First-principles data

Y4N2Te3 in C2/m by PBEsol -> enthalpy of formation -1.59 eV/atom
NdBiSbO4I in I4/mmm, #139 by HSE06 -> largest on-site spin moment 2.829 μ_B
RbCuO2 in Cmcm, #63 by r2SCAN -> V/N 19.4 Å³ per atom; vs lab value: volume = 19.50 Å³/atom (diffraction)
MnNiSeS3 in Cm, #8 by HSE06 -> total magnetic moment per atom 0.45 μB/atom
Ba4Bi2S in C2/m, #12 by HSE06 -> enthalpy of formation -1.36 eV/atom
Co3NiSi2 in Pmn21, #31, neutral Si vacancy (next to 8 Co and 2 Ni), 24-atom simulation cell, with respect to the elemental phases by r2SCAN -> ΔEf 2.94 eV
Sc7Cl12 in R-3, #148, Y on the Sc site (6-fold site), on 1 of 14 sublattice sites by HSE06 -> density of states within about 0.4 eV of the Fermi energy 0.447 states/eV per atom
(10-10)-oriented CeAgPb surface in P63mc, #186, 8.4-Å-thick slab by LDA -> density of states within about 0.2 eV of the Fermi energy 3.927 states/eV per atom, spin polarization around the Fermi energy 85.82 %, largest on-site spin moment 0.773 μ_B
Ni3GeSi2, slab cut parallel to the (001) plane, thickness ≈ 8 Å, indexed as {101} in the underlying tetragonal cell, Pt substituted for the outermost Ni by optB88-vdW -> electron work function 5.11 eV
Sc2S2Te in Immm, #71 by r2SCAN+SOC -> average electron effective mass 0.76 mₑ
ordered Hg0.5Zn0.5S, slab cut parallel to the (11-20) plane, film thickness ~8 Å, plane indexed on the ordered lattice, Se replacing the outermost S atoms by HSE06 -> computed band-gap energy 2.38 eV
Sr2PtZn3Ge4 in P-4m2, #115, neutral Ge-on-Zn antisite defect (5-fold site), 30-atom simulation cell, with respect to the elemental phases by HSE06 (remark: doubtful: it includes the strain energy of another functional's geometry) -> ΔEf 0.40 eV